DFT results

According to PBE, Y3TaO7 (space group C2221) (+3% biaxial strain in the (001) plane) has a calculated band gap of 3.6 eV.

According to r2SCAN+D3(BJ), Zr3CN2 (space group C2/m) (+3.6% shear strain between [001] and [010]) has a calculated band gap of 0.0 eV.

At the r²SCAN level, Al4Se3S (space group P3m1) (on the lattice of Ga4Se3S) shows a calculated band gap of 1.3 eV.

At the SCAN level, trigonal InAl3N4 (space group P3m1, no. 156) shows a calculated band gap of 1.5 eV.

At the r²SCAN level, MnFe6Pt (space group Cmmm) (at 4.5 GPa) shows a calculated band gap of 0.0 eV.

According to PBE, monoclinic Hf3Ge3N8 (space group C2, no. 5) has a calculated band gap of 1.7 eV.

At the PBE level, trigonal TaHfSi (space group P3_212, no. 153) shows a calculated band gap of 0.0 eV.

At the HSE06@PBE level, Pb2ZrSnO6 (space group P4/mmm) shows a calculated band gap of 3.5 eV.

At the HSEsol level, Cd3Sn5O8 (space group P4mm) shows a calculated band gap of 0.5 eV.

According to GLLB-SC, monoclinic HfMoO5 (space group C2, no. 5) (under 8 GPa pressure) has a calculated band gap of 3.7 eV.

At the PBE0@PBE level, 4H-zinc monoselenide (space group P6_3mc, no. 186) (biaxial ε∥ = +1.2%, (0001) plane) shows a calculated band gap of 3.1 eV. Measurements on unstrained ZnSe (F-43m) find a band gap of 2.58 eV (298 K).

According to HSE06, zinc-blende ZnS (space group F-43m, no. 216) has a calculated band gap of 3.5 eV. In the lab, ZnS (F-43m) shows a band gap of 3.6 eV (sphalerite).

According to LDA, orthorhombic Ni5AuZn6 (space group Pmmm, no. 47) has a calculated band gap of 0.0 eV.

At the B3PW91 level, SiGe (space group Imm2) (+1% biaxial strain in the (001) plane) shows a calculated band gap of 1.1 eV. In the lab, Si0.5Ge0.5 (alloy, amorphous) shows an optical gap of 1.43 eV (film, hydrogenated a-Si,Ge:H, about 50 at.% Ge, magnetron sputtered, Tauc plot).

According to AM05, trigonal GaAlNAs (space group P3m1, no. 156) has a calculated band gap of 0.0 eV.

At the r2SCAN0 level, trigonal MgZn2Te3 (space group P3m1, no. 156) shows a calculated band gap of 3.1 eV.

According to r²SCAN, 2H-WSSe (space group P63mc) has a calculated band gap of 0.9 eV. When WSSe (P3m1) is measured, the optical gap is 1.9 eV (film, 1 layer, 0 K, photoluminescence).

According to revPBE, zinc-blende aluminum monophosphide (space group F-43m, no. 216) (biaxial ε∥ = +2%, (111) plane) has a calculated band gap of 1.5 eV. Measurements on unstrained AlP (F-43m) find a band gap of 2.45 eV (300 K, indirect).

According to PBE0, In2AlP2As (space group Cm) (-2% uniaxial strain along [010]) has a calculated band gap of 2.4 eV.

At the HSEsol level, monoclinic LiNiP2O7 (space group C2, no. 5) (biaxial ε∥ = -0.8%, (100) plane) shows a calculated band gap of 1.6 eV.

According to MS2, a freestanding sheet of ZnH2O2 has a calculated band gap of 2.6 eV.

At the PBE level, tetragonal Zn3PbSn2P6 (space group P-4m2, no. 115) (biaxial ε∥ = -2.4%, (100) plane) shows a calculated band gap of 0.0 eV.

At the WC level, a freestanding sheet of CuTe2Cl (both in-plane lattice constants changed by +1.2%) shows a calculated band gap of 0.9 eV.

At the PBE level, Ba2SnTiO6 (space group P4/mmm) shows a calculated band gap of 1.9 eV.